## NbFeAs in Pnma
r²SCAN results
u_rms(As) along a at 298 K: 0.070 Å
√⟨u_b²⟩ of As at 298 K: 0.066 Å
rms displacement of As along c at 298 K: 0.078 Å

## Pr2O2Te in I4/mmm, for T = 300 K
r²SCAN results
a-axis lattice thermal conductivity of a single 100 nm grain: 7.2 W/mK
lattice thermal conductivity along the b axis within a single 100 nm grain: 7.2 W/mK
lattice thermal conductivity κL of an individual 100 nm crystallite along the c axis: 2.1 W/mK

## Mg2CoF6 in R3
r²SCAN+U and HSE06 results
static dielectric constant ε0: 4.8

## Ti6O in P-31m
r²SCAN results
atomic volume: 15.2 Å^3/atom
experimental value: volume 15.43 Å³/atom (diffraction)